First-principles data

Crystal  Symmetry  Case  Theory  Computed smallest direct gap [eV]  observed
InN2Sc  #8  -  HSE06 hybrid DFT  2.565  -
GeMg2O6Si  #146  -  HSEsol  5.714  -
baddeleyite-type hafnium(IV) oxide  -  -  DFT (PBE)  4.243  smallest direct gap = 5.61 eV (monoclinic, powder, 300 K, diffuse reflectance)
AlGaN2  #156  +2% uniaxial strain along [0001]  HSE06@PBE  3.889  -